When In2GaP3 (space group Imm2) (+6.75% shear strain between [010] and [001]) is calculated with PBE0@PBE, the calculated energy band gap is 1.96 eV.
When trigonal ordered Hf0.5Ti0.5S2 (space group P-3m1, No. 164) (+2% biaxial strain in the (0001) plane) is calculated with hybrid DFT (HSE06), the calculated energy band gap is 1.09 eV.
When monoclinic Hf3Si3N8 (space group Pm, No. 6) is calculated with HSE06@PBE, the calculated minimum direct band gap is 3.395 eV.
When cubic CrH2 (chromium dihydride) (space group Fm-3m, No. 225) is calculated with DFT (LDA) (remark: not the ground state; doubtful), the volume is 5.4 Å³/atom.
When orthorhombic AlB3N4 (space group Pmm2, No. 25) is calculated with PBE+D3(BJ), the calculated energy band gap is 2.30 eV.
We ran DFT-PBEsol on orthorhombic BiNbTe4 (space group Imma, No. 74) (-1% biaxial strain in the (010) plane) and found that its total energy per atom referenced to zero strain is 0.857 meV/atom and its mean in-plane normal stress in the tension-positive convention is -0.402 GPa.
When orthorhombic Ti5Nb5Ge6 (space group Amm2, No. 38) is calculated with DFT-PBE, the density of states within about 0.4 eV of the Fermi energy is 0.719 states/eV per atom.
When rhombohedral Li2SnWO6 (space group R3, No. 146) is calculated with PET-OMat-S (machine-learned potential), the C44 is 101.6 GPa, the Poisson's ratio νH in the Hill approximation is 0.223, the longitudinal wave speed cL in a polycrystal is 6.264 km/s, the polycrystalline transverse sound velocity is 3.742 km/s and the Debye characteristic temperature from elastic data is 556.7 K.
When orthorhombic CuGaO2 (copper gallium oxide) (space group Cmc2_1, No. 36) is calculated with PET-OMat-S (machine-learned potential), the volume is 12.0 Å³/atom. Experiment gives CuGaO2 (R-3m) a volume of 11.32 Å³/atom (diffraction).
We ran MACE-MPA-0 (machine-learned potential) on tetragonal SrPbRu2O6 (space group I-42m, No. 121) (+1% biaxial strain in the (110) plane, other dimensions held) and found that its total energy per atom referenced to zero strain is 2.841 meV/atom and its mean in-plane normal stress in the tension-positive convention is 3.497 GPa.
We ran revPBE on orthorhombic ordered Ta0.5Nb0.5 (space group Cmmm, No. 65) and found that its density of states within about 0.2 eV of the Fermi energy is 1.446 states/eV per atom, its average electron speed at the Fermi level is 5.203 10⁵ m/s, its polycrystalline shear modulus in the Voigt-Reuss-Hill approximation is 49.67 GPa, its VRH-averaged elastic modulus E is 136.6 GPa, its Poisson's ratio νH in the Hill approximation is 0.375 and its longitudinal wave speed cL in a polycrystal is 4.495 km/s.
When tetragonal HfNb3O8 (space group I-42m, No. 121) is calculated with DFT-PBE, the calculated energy band gap is 0.00 eV.